First-principles data

KCa4AsO3 in P-6m2
functional: PBE
volume: 24.5 Å³/atom

α-tungsten monoboride, +0.8% equibiaxial strain in (001)
functional: SCAN
density of states within about 0.2 eV of the Fermi energy: 0.281 states/eV per atom

CuTaS3 in Pnma, +1% biaxial strain in the (001) plane
functional: r2SCAN
volume: 20.1 Å³/atom
experimental value: unstrained CuTaS3 (Pnma): volume = 19.80 Å³/atom (diffraction)

BiCuSeO in P4/nmm, at 7.5 GPa
functional: PET-OMat-S (machine-learned potential)
remark: without LO-TO splitting
ω_max(Γ): 448 1/cm